(10-10)-oriented HfPd₃Al₂ surface [P-3m1], 7.7 Å thick | DFT-r2SCAN | surface energy γ 1.73 J m-2
ordered Ta₀.₅Nb₁.₅C [Pmc2₁] | DFT-r2SCAN | mass density 9.557 g/cc | average nearest-neighbor distance 2.176 Å | a-axis lattice constant 3.088 Å | unit-cell parameter b 4.967 Å | c-axis lattice parameter 10.96 Å | mean nearest-neighbour (NN) distance of niobium for a coordination number of 3 2.194 Å
Ti₄Ni₂P₃ [Amm2], vanadium-for-Ti substitution (site 1 of 3), sublattice concentration 1/16 | DFT-PBEsol | DOS within ~0.4 eV of E_F 0.589 states/eV per atom
Nb4WMo5 [P4/mmm] | r2SCAN+SOC (remark: doubtful: it includes the strain energy of another functional's geometry) | ΔH_f -0.11 eV/atom
YVO₄ (yttrium vanadate) [I4₁/amd], Ir_V center, sublattice concentration 1/6 | DFT-PBEsol | calculated HOMO-LUMO gap 0.455 eV
AgCu3V4O12 [Im-3], neutral V-on-Cu antisite, 40-atom cell | DFT-r2SCAN | average outward displacement of the defect's nearest neighbors -0.085 Å | largest displacement of a host atom 0.191 Å
Na₂UO₄ (sodium monouranate) [Pbam] | AM05+U | calculated maximum gap around the Fermi energy 3.032 eV | calculated HOMO-LUMO gap 3.032 eV
(11-20)-oriented Y₃PtZn₂ surface [P-3m1], 9.8 Å thick | r2SCAN+SOC | surface energy γ 1.10 J m-2
Ba3Au4 [Immm], (010) surface, 11.7 Å film | DFT-HSE06 | DOS within ~0.2 eV of E_F 0.436 states/eV per atom
ScAgTe2O8 [Cmmm] | MACE-MPA-0 (machine-learned potential) | bulk modulus B_0 116 GPa
(001)-oriented black orthorhombic caesium lead triiodide surface, 8.8 Å thick | DFT-PBEsol | ionization potential 5.67 eV; vs experiment: CsPbI3 (orthorhombic perovskite, Pnma): ionisation energy 6.25 eV (film, UPS with fitted band onset)
CaSnO3 [R-3] | DFT-r2SCAN | a-axis lattice constant 5.502 Å | c-axis lattice parameter 15.30 Å; vs experiment: a = 5.487, c = 15.287 Å (diffraction)
Ag2CdGeSe3Te [Amm2] | DFT (LDA) (remark: doubtful: it includes the strain energy of another functional's geometry) | ΔH_f -0.08 eV/atom
A15 Fe [Pm-3n], (001) surface, 9.4 Å film | DFT-HSE06 (remark: doubtful: it includes the strain energy of another functional's geometry) | surface energy γ 1.99 J m-2; vs experiment: Fe (bcc, Im-3m): mean surface energy 2.1 J/m²
AuCu₄In [F-43m], Cd_In center, sublattice concentration 1/4 | AM05 | DOS within ~0.4 eV of E_F 0.338 states/eV per atom
Cd3Zn2S3Se2 [Imm2], (100) surface, 8.1 Å film | DFT-PBEsol | calculated smallest valence-to-conduction band gap at the same k-point 1.568 eV
IrRh₂Al₃ [P4/mmm] | DFT (LDA) | DOS within ~0.2 eV of E_F 0.293 states/eV per atom
FeAlF₆ [R-3], neutral Fe_Al center, 32-atom cell, chemical potentials of the pure elements | mBEEF (remark: doubtful: it includes the strain energy of another functional's geometry) | formation energy E_f 5.43 eV
Ba₃Zn₂P₄ [C2/m], In_Zn center, sublattice concentration 1/8 | DFT-HSE06 | calculated HOMO-LUMO gap 0.000 eV
Au₄Ag₂Cd₂Sn [C2/m] | DFT-HSE06 | ΔH_f -0.09 eV/atom
(10-10)-oriented Ta₂NiAl₃ surface [P6₃/mmc], 13.2 Å thick | DFT-r2SCAN | DOS within ~0.2 eV of E_F 0.526 states/eV per atom
TiCo [Pm-3m], Ir_Co center, sublattice concentration 1/16 | DFT-PBEsol | DOS within ~0.4 eV of E_F 1.112 states/eV per atom | near-E_F spin polarization 12.78 % | total spin moment per cell 11.67 μ_B | highest spin moment of any atom 0.937 μ_B
Sc2CF2 [P-3m1] | r2SCAN+rVV10 | average electron effective mass 0.65 mₑ
VSe₂H [R3m], 2D form, layer number N = 1 | r2SCAN+D3(BJ) | ΔH_f -0.54 eV/atom
Cs2BaSn2Te4 [C2/m], neutral Sn vacancy, 27-atom cell, from the pure elements | r2SCAN+rVV10 | formation energy E_f 1.96 eV
ordered LaIn₀.₅Ga₀.₅ [Fm-3m] | DFT-PBEsol | elastic constant C44 39.50 GPa | ν (Hill average) 0.309 | polycrystalline longitudinal sound velocity 3.576 km s⁻¹ | aggregate shear-wave velocity V_S 1.882 km s⁻¹ | Debye temperature from elastic constants 207.1 K
Ti₂₃PdIr₈ [I-4m2] | DFT-r2SCAN | DOS within ~0.4 eV of E_F 1.151 states/eV per atom
(010)-oriented Rb₂AgNbS₄ surface [Fddd], 13.5 Å thick | DFT-PBEsol | ionization potential 4.84 eV
Pd₉AgZn₂ [P4/mmm], neutral V_Zn center, 48-atom cell, chemical potentials of the pure elements | vdW-DF2 (remark: doubtful: it includes the strain energy of another functional's geometry) | formation energy E_f 1.18 eV
Ag₂Al [P-62m], neutral Al_Ag center (12-fold site), 27-site supercell, μ_Al at the Al-rich limit | DFT-PBEsol | formation energy E_f 0.42 eV
TlAsS2 [P-1], sheet, 1 layer | HSE12 | calculated smallest valence-to-conduction band gap at the same k-point 2.389 eV; vs experiment: bulk TlAsS2 (lorandite, P21/c): band gap 1.8 eV
CoCuAgAl₂ [Cmcm] | DFT-r2SCAN | cell volume per atom 14.2 Å³ per atom